formula  symmetry  system  lab value  method  cell volume per atom [A^3/atom]
Mg6NiO8  #225  -  -  r²SCAN  10
LaCuSe2  #156  -  LaCuSe2 (P21/c): volume = 23.06 Å³/atom (diffraction)  r²SCAN  26
LiCrTi2N4  #74  -  -  GGA-PBEsol  9
Li4Mn2(PO4)3  #2  -  -  r2SCAN+U  11
Ga3SiCN3  #6  -  -  r2SCAN+rVV10  11
Bi2TeO6  #64  -  -  r²SCAN  13
NaMn2O4  #2  -  -  r2SCAN+U  12
VSe5  #2  -  -  r2SCAN+rVV10  24
perovskite LaInO3  -  -  volume = 13.97 Å³/atom (295 K, diffraction)  SCAN  14
Sc3MgRu2  #123  -  -  r²SCAN  19
β-Li3VO4  -  -  volume = 10.65 Å³/atom (diffraction)  r²SCAN  11
Ni2FeSbO6  #146  -  -  r2SCAN+U  11
Zr3C2H  #164  -  -  DFT-LDA  12
Ag3PSe4  #31  -  -  r²SCAN  24
Na2PdS2  #36  -  -  HSE06+D3  19
Mg4Te3Se  Pm-3m  -  -  r²SCAN  25
Ac3Mg2Au3In  #38  -  -  r²SCAN  27
ordered Ag2Te0.5Se2.5  #2  -  -  r²SCAN  23
Ta3Nb2B6  Cmmm  -  -  r²SCAN  11
Sr23PdSn4O32  #10  spin polarisation off  -  r2SCANh  17
Li2Pd  #191  -  volume = 14.09 Å³/atom (diffraction)  r²SCAN  14
Ra8HfTi7O24  #107  -  -  r²SCAN  14
Co5Sn7  I4mm  -  -  r²SCAN  18
Zr4Ru2In5  P2/m  -  -  r²SCAN  21
Sm16WZn7Sb32  #121  -  -  r2SCAN+rVV10  27
SrCe2Cu4Ge4  #71  -  -  r2SCAN+rVV10  20
Zr3Te2S4  #156  -  -  r2SCAN+rVV10  26
Zn3InAlO6  #160  -  -  r²SCAN  11
In16Ge15OsTe48  #157  -  -  r2SCAN+rVV10  32
Co2SnAs  #14  -  -  r2SCAN+rVV10  14
Zr2GaC MAX phase  -  -  -  r²SCAN  17
Ca7Ag16BSe16  #8  -  -  r2SCANh  23